{"compound": "rock-salt PbSe", "space_group": "Fm-3m", "method": "DFT-PBEsol", "cell volume per atom [A^3/atom]": 28.4, "lab value": "volume 28.67 Å³/atom (298 K, diffraction)"}
{"compound": "AgB4Ge", "space_group": "Pmmm", "method": "MACE-MPA-0 (machine-learned potential)", "remark": "without LO-TO splitting", "highest phonon wavenumber at q = 0 (without LO–TO splitting) [cm^-1]": 519}